Computed values

1. rhombohedral MnS (R-3m): PBEsol atomic volume 16.0 A^3/atom [experiment: MnS (F-43m): volume = 21.95 Å³/atom (diffraction)]
2. monoclinic Sn2S3Se (Cm), Cm order with 33% unlike pairs: PET-OMat-S (machine-learned potential) (remark: doubtful: it includes the strain energy of another functional's geometry) formation enthalpy -0.35 eV atom⁻¹